Simulation summary

Ti3VSi8 [C222], Hf substituting for Ti (site 2 of 2), 1 in 6
functional: rev-vdW-DF2
remark: doubtful: it includes the strain energy of another functional's geometry
energy of substitution: 0.33 eV

antifluorite Rb2Se [Fm-3m], (111) surface, 9.2 Å film
functional: PBE+D3(BJ)
conduction band minimum below the vacuum level: 1.24 eV

monoclinic ZrGeSi4N8 [No. 6]
functional: PET-OMAD-S (machine-learned potential)
average volume per atom: 11.9 Å^3/atom

Al3Ni2 [R-3m], (0001) surface, 9.9 Å film
functional: AM05
γ_surf: 1.32 J m⁻²

trigonal Ge2Sn [No. 156], In-on-Sn substitution (site 2 of 2), 1 in 8
functional: PET-OMat-S (machine-learned potential)
energy of substitution: 0.31 eV

tetragonal copper gallium sulfide (CuGaS2) [No. 123], neutral S on the Cu site, 32-atom cell, from the pure elements
functional: DFT-PBEsol
formation enthalpy: 1.38 eV

alpha-silver(II) fluoride, 2D sheet, 1 layer
functional: DFT (LDA)
cleavage energy E_cl: 0.64 J m⁻²

Mo3TlTe3 [P63/m]
functional: DFT-PBE
E_form: -0.29 eV per atom

trigonal InGa5PAs5 [No. 156], Si-on-As substitution (site 4 of 5), 1 in 15
functional: DFT-PBEsol
remark: doubtful
energy of substitution: 1.11 eV

scheelite hafnium germanate, neutral O self-interstitial, 24-atom cell, from the pure elements
functional: SevenNet-l3i5 (machine-learned potential)
formation enthalpy: 2.32 eV

orthorhombic ordered SrCaSn0.5Ge0.5 [No. 31]
functional: RPBE+D3
computed VBM–CBM gap: 0.36 eV

Ga3Al2AsSb4 [Imm2], neutral Sb vacancy (site 1 of 4), 50-atom cell, from the pure elements
functional: PET-MAD-S 1.6 (machine-learned potential)
formation enthalpy: 3.26 eV

monoclinic silver carbonate (Ag2CO3) [No. 11], (001) face, 14.8 Å film
functional: DFT-PBEsol
γ_surf: 0.40 J m⁻²

MnAu4 [I4/m], (110) surface, 9.1 Å film
functional: DFT (LDA)
magnetic moment per atom: 0.86 Bohr magnetons per atom

cubic tin disulfide (SnS2) [No. 227], (001) face, 10.4 Å film
functional: LAK
IP: 6.27 eV
experimental value: SnS2 (2H polytype, hexagonal layered, P-3m1): ionisation energy 6.44 eV (single crystal, (001) face, 300 K, XPS valence band and secondary electron cut-off)

orthorhombic CSi3 [No. 42], neutral C vacancy, 32-atom cell
functional: DFT-PBE
mean radial shift ⟨Δr⟩ of the defect's first neighbours (negative if inward): -0.161 angstrom
maximum displacement of a host atom from its unrelaxed position: 1.370 angstrom

orthorhombic tantalum pentoxide (Ta2O5) [No. 65], (010) face, 19.7 Å film
functional: HSE06@PBE
conduction band minimum below the vacuum level: 3.98 eV
experimental value: Ta2O5 (phase not stated): electron affinity 3.3 eV

monoclinic ordered Hf0.125Zr0.875N [No. 12], Pb-on-Zr substitution (site 2 of 4), 1 in 14
functional: DFT-PBE
electronic density of states near the Fermi level (within about 0.4 eV): 0.330 states/eV per atom

TiVMnCo [P4mm]
functional: DFT-PBE
transverse wave speed c_T in a polycrystalline solid: 3.380 km s⁻¹
Debye temperature Θ_D from the average sound velocity: 485.4 K

orthorhombic niobium pentoxide (Nb2O5) [No. 59], (010) face, 19.5 Å film
functional: DFT-PBE
computed smallest direct gap: 1.854 eV
experimental value: bulk Nb2O5 (orthorhombic, Pbam): band gap 3.5 eV

zinc-blende InSb [F-43m], neutral In vacancy, 32-atom cell, Sb-rich
functional: PET-OMat-S+D3(BJ) (machine-learned potential)
formation enthalpy: 1.90 eV

(11-20) rhombohedral TiBi2AlO6 surface [No. 148], 5.5 Å film
functional: DFT (r2SCAN)
IP: 3.62 eV

cubic ordered Si0.875Ge0.125 [No. 215]
functional: GFN1-xTB (tight binding)
average volume per atom: 22.3 Å^3/atom

(001) B31 nickel monosilicide surface, 8.3 Å film
functional: DFT (r2SCAN)
γ_surf: 2.06 J m⁻²

In2ScGaAl4O12 [P1]
functional: mBJ
computed VBM–CBM gap: 5.17 eV

SnCSi6 [P-42m], neutral Cu interstitial, 32-atom cell, from the pure elements
functional: PET-OMat-S (machine-learned potential)
formation enthalpy: 0.52 eV

monoclinic magnesium metagermanate (MgGeO3) [No. 12], (001) face, 22.9 Å film
functional: DFT-PBE
mean NN distance: 1.815 angstrom
height difference between the highest and lowest nuclei in the film: 21.82 angstrom
smallest interatomic separation: 1.717 angstrom

tetragonal ordered Sn0.5Si0.5O2 [No. 113]
functional: HSE06@PBE
computed smallest direct gap: 3.926 eV

Pd2SiGe [Pmc21], (010) surface, 6.2 Å film
functional: DFT-PBEsol
remark: doubtful
E_vac − E_F: 4.34 eV

cubic GeC2N4 [No. 224]
functional: PET-OMAD-S (machine-learned potential)
E_form: 0.21 eV per atom

trigonal MoSeTe [No. 164], 2D sheet, 3 layers
functional: PBE+D3(BJ)
hole effective mass (harmonic mean over directions): 0.762 m_e

Ti6CN5 [P2/m]
functional: GFN1-xTB (tight binding)
bulk modulus: 241 GPa